Calculated properties

1. Si7C in P-43m, neutral point defect C_Si (next to 4 Si), 32-atom cell: PBE density of states N(E) averaged over approximately E_F ± 0.4 eV 0.086 states/eV per atom
2. In2AlPAs2(010) in Cm, 6.2 Å film: PET-MAD-S 1.6+D3(BJ) (machine-learned potential) surface formation energy 0.88 J m⁻²
3. rutile-type chromium dioxide: HSE06 maximum local spin moment 2.331 μ_B
4. WSiC2(11-20) in P3m1, 6.2 Å film: optB86b-vdW (remark: doubtful: the gap is so narrow that the bands may be crossed or inverted) theoretical band gap E_g 0.04 eV
5. ScAgO2 in P63/mmc, neutral point defect V_O, 32-atom cell: HSEsol theoretical largest spacing between adjacent energy levels near the Fermi level 2.215 eV, theoretical energy of the lowest unoccupied state relative to the highest occupied state 2.215 eV; vs experiment: undoped ScAgO2 (R-3m): optical gap = 3.8 eV (powder, diffuse reflectance)
6. AlAs in Pa-3: PBEsol theoretical largest spacing between adjacent energy levels near the Fermi level 0.336 eV, theoretical energy of the lowest unoccupied state relative to the highest occupied state 0.336 eV; vs experiment: AlAs (zinc blende, F-43m): band gap = 2.2 eV (300 K)
7. TlIn in R-3m, point defect Cd_Tl, 25% Cd: PBEsol density of states N(E) averaged over approximately E_F ± 0.4 eV 0.433 states/eV per atom
8. FeSi-type ruthenium monosilicide in P213: HSE06@PBE theoretical largest spacing between adjacent energy levels near the Fermi level 0.806 eV, theoretical energy of the lowest unoccupied state relative to the highest occupied state 0.806 eV; vs experiment: band gap = 0.26 eV (electrical transport)
9. CaMgF4 in Cmmm, (010) surface, 10.7 Å film: PET-MAD-S 1.6 (machine-learned potential) surface formation energy 0.61 J m⁻²
10. Y2Sc5InN8 in Cmmm: PBE (remark: doubtful: it includes the strain energy of another functional's geometry) formation enthalpy -1.53 eV atom⁻¹
11. β-HGaO2, point defect Ge_Ga, 1 in 8: LDA theoretical largest spacing between adjacent energy levels near the Fermi level 2.428 eV, theoretical energy of the lowest unoccupied state relative to the highest occupied state 0.000 eV; vs experiment: HGaO2 (α, Pnma): optical gap = 5.27 eV (direct allowed transition, sol-gel dip-coated film on quartz, UV-VIS absorption)
12. ZnAl2SiO6 in P-3m1, point defect Ga_Si, 1 in 4: PBE+D3(BJ) unit-cell parameter a 2.964 Å, cell parameter along the c axis 13.14 Å, average bond length at the dopant site (6 nearest neighbors) 2.037 Å, ΔV/V (per-atom volumes) -2.885 %
13. TaNbVN3 in P3m1, neutral vanadium antisite on the Ta site, 24-atom cell: PBE density of states N(E) averaged over approximately E_F ± 0.4 eV 0.153 states/eV per atom
14. TiSiC2(11-20) in R3m, 9.5 Å film: HSE06 theoretical band gap E_g 1.55 eV
15. lithium-intercalated graphite (LiC6), point defect B_C, 8.33% B: PBE+D3(BJ) density of states N(E) averaged over approximately E_F ± 0.4 eV 0.110 states/eV per atom
16. zinc silicon nitride (ZnSiN2) in P3m1, (11-20)-oriented surface, 4.6 Å film: HSEsol electron affinity χ 4.02 eV